compound, space group, case, method, remark, result, experiment
MgSc2SiO6, P-6m2, on the lattice of MgIn2SiO6, PBE, -, calculated energy gap 1.90 eV, -
CsV₂P₂, "I4/mmm, tetragonal", lattice fixed to that of CsMn₂P₂, PBE, -, density of states N(E) averaged over approximately E_F ± 0.2 eV 0.918 states/eV per atom, -
CoAl₂F₉, "Cmcm, orthorhombic", -, r2SCAN, -, total magnetic moment per atom 0.00 μB per atom, -
Ba₂SrTi₃O₉, "Cmmm, orthorhombic", -, PET-MAD-S 1.6 (machine-learned potential), -, volume 12.5 Å3/atom, -
CaHBr, P4/nmm, -, revPBE+D3(BJ), doubtful: it relaxed to a cell whose proportions differ from the given one's by over 8%; without LO-TO splitting, highest optical phonon frequency at Γ 1013 cm-1, -
MgSnBi₂, "R3m, rhombohedral", -, LDA+SOC, -, density of states N(E) averaged over approximately E_F ± 0.2 eV 0.416 states/eV per atom; average electron speed at the Fermi level 5.086 10⁵ m/s, -
SnSi₇Ge₈, "Cm, monoclinic", -1.2% isotropic strain within the (100) plane, MACE-MPA-0 (machine-learned potential), -, elastic strain energy 3.101 meV/atom; average in-plane stress (tensile positive) -1.881 GPa, -
Ag₅CuSn₂, "Pmm2, orthorhombic", -1.5% isotropic strain within the (001) plane, PBEsol, -, volume 17.3 Å3/atom, -
InGa₃Al₂N₆, "Cm, monoclinic", -, PBEsol, -, lattice parameter a 11.88 Å; lattice constant b 3.207 Å; lattice parameter c 7.635 Å; density ρ 5.465 g/cm^3; mean nearest-neighbour (NN) spacing 1.929 Å; β (conventional cell) 105.1 deg, -
GeSi₇, "R3m, rhombohedral", lattice fixed to that of SnSi₇, PET-OMat-S (machine-learned potential), without LO-TO splitting, highest optical phonon frequency at Γ 469 cm-1, -
Rb₄Au₇Sn₂, "R-3m, rhombohedral", "+1.5% strain along [0001], no Poisson relaxation", PET-OMat-S (machine-learned potential), -, "elastic strain energy 1.237 meV/atom; σ (uniaxial, tension positive) 0.816 GPa", -
silver(II) oxide, "P4₂/mmc, tetragonal", -, r2SCAN, -, volume 14.5 Å3/atom, AgO (C2/c): volume 13.33 Å³/atom (diffraction)
strontium zirconate, "Pm-3m, cubic", lattice fixed to that of SrTiO₃, PBE, without LO-TO splitting, highest optical phonon frequency at Γ 790 cm-1, -
Li4TiO4, Cmcm, -0.5% uniaxial strain along [001], HSE03, -, calculated energy gap 6.09 eV, -
TiTaO₄, "I4₁md, tetragonal", -, r2SCAN, -, maximum local spin moment 0.799 Bohr magnetons, -
bismuth scandate, "R-3c, rhombohedral", -, WC, -, calculated smallest direct gap 2.036 eV, -
WTi3O8, C2/m, +1.5% biaxial strain in the (010) plane, LDA, doubtful, elastic strain energy 5.958 meV/atom; average in-plane stress (tensile positive) 6.105 GPa, -
BiIr₂NbS₈, "Pmn2₁, orthorhombic", -2% isotropic strain within the (001) plane, r²SCAN+D3(BJ), -, longest S bond length in the first coordination shell 2.616 Å; ε_zz (z normal to the (001) plane) 1.767 %, -
ZrRuN₂, "R-3m, rhombohedral", +2% isotropic strain within the (0001) plane, PBE, -, ε_zz (z normal to the (0001) plane) -1.544 %, -
AlNO₄, "P3₁21, trigonal", -, PBE, doubtful, hole effective mass (harmonic mean over directions) 6.400 m₀, -
PdIn₂Zn, "Pmm2, orthorhombic", lattice fixed to that of PdCd₂Zn, r2SCAN, -, density of states N(E) averaged over approximately E_F ± 0.2 eV 0.277 states/eV per atom; average electron speed at the Fermi level 7.800 10⁵ m/s, -
α-tin, -, -, r²SCAN+D3(BJ), -, volume 34.9 Å3/atom, volume 34.19 Å³/atom (diffraction)
KCs₃BrICl₂, "P4/mmm, tetragonal", -, HSE06@PBE, -, calculated energy gap 5.12 eV, -
NiPt, "P4/mmm, tetragonal", lattice fixed to that of NiFe, revPBE, -, total magnetic moment per atom 0.00 μB per atom, "unstrained NiPt (disordered, Fm-3m): saturation moment per atom 0.25 μB (disordered, vibrating sample magnetometer)"